CrRh4 [I4/m] (+0.5% uniaxial strain along [100]) was studied in WC, where its net moment equals 0.33 μB/atom. Within PBEsol+SOC, Sn3Ge5 [Amm2] is found to have a density of states within about 0.2 eV of the Fermi level of 0.090 states/eV per atom. Within r2SCAN+SOC, Ti2Ge5C7 [R3m] is found to have a calculated smallest direct gap of 1.746 eV. Within rev-vdW-DF2, PtS2 [P63mc] is found to have a calculated band gap of 0.70 eV. When PtS2 (P-3m1) is measured, the band gap is 0.7 eV (powder, quoted from Hulliger). Within r2SCAN+SOC, SnMnF6 [Fm-3m] (remark: not the ground state; doubtful) is found to have a hole mass (harmonic mean over directions) of 2.061 m_e. Within HSE06 hybrid DFT, BaSrSi4 [Immm] is found to have a density of states within about 0.2 eV of the Fermi level of 0.424 states/eV per atom. AlCuPt2 [Pmmm] was studied in PET-MAD-S 1.6 (machine-learned potential) (remark: without LO-TO splitting), where its top optical phonon equals 299 cm-1. TlWOI3Br [Cm] was studied in HSE06 hybrid DFT (remark: doubtful: it includes the strain energy of another functional's geometry), where its energy of mixing from WTlOBr4 and WTlOI4 in the C2/m structure equals 0.407 meV/atom. Si4GeSn3 [Cm] was studied in DFT (PBEsol), where its bulk modulus equals 65 GPa. Within DFT (PBEsol), In2RhLi [Fm-3m] is found to have a lowest optical phonon at the zone centre (negative if imaginary) of 141.0 cm⁻¹ and an electrons' mean free path at 300 K of 11.60 nm. Within rVV10, beta-KrF2 [P42/mnm] (at 1.5 GPa) is found to have a volume of 18.4 Å³/atom. Within optB86b-vdW, GaAu3Ba [I4mm] is found to have a density of states within about 0.2 eV of the Fermi level of 0.447 states/eV per atom. Al4Ni5Sc [P4/mmm] was studied in HSE06 hybrid DFT, where its density of states within about 0.2 eV of the Fermi level equals 0.370 states/eV per atom. Within MN12-SX, RhNa2CsCl6 [R-3] (at 8 GPa) is found to have a calculated band gap of 4.23 eV. AuAsTe4 [C2/m] (-1.5% uniaxial strain along [100]) was studied in optB86b-vdW, where its density of states within about 0.2 eV of the Fermi level equals 0.467 states/eV per atom. Within HSE06 hybrid DFT, Ca3As2P [P-62m] (remark: without LO-TO splitting) is found to have a top optical phonon of 412 cm-1. Within r2SCAN meta-GGA, NiCo2Si3P6 [C2] (+1.2% biaxial strain in the (010) plane) is found to have a longest distance from Ni to its first shell of neighbours of 2.195 Å and a strain normal to the (010) plane of -1.504 %. KCsAsF6 [P3m1] was studied in MS-PBEl, where its density of states within about 0.2 eV of the Fermi level equals 0.523 states/eV per atom. Within r2SCAN meta-GGA, Bi2NbTaO10 [Amm2] (remark: without LO-TO splitting) is found to have a top optical phonon of 909 cm-1. Within rev-vdW-DF2, AlBN2 [Cm] (-0.5% biaxial strain in the (010) plane) is found to have a lattice constant a of 11.28 Å, a lattice constant b of 2.678 Å, a lattice constant c of 4.885 Å, a density of 3.142 g/cm³, a mean distance to the nearest neighbour of 1.588 Å and a shortest distance from Al to its first shell of neighbours of 1.857 Å. Pd2AgIn4Sr [Immm] was studied in r2SCAN meta-GGA (remark: without LO-TO splitting), where its top optical phonon equals 171 cm-1. D019 GaFe3 (+0.8% uniaxial strain along [0001]) was studied in DFT-LDA, where its net moment equals 1.32 μB/atom. Within DFT (PBEsol), MnCr2Ta [F-43m] is found to have an energy of formation of 0.00 eV/atom. NiPd2Ge4 [R-3m] was studied in HSE06 hybrid DFT, where its calculated band gap equals 0.00 eV.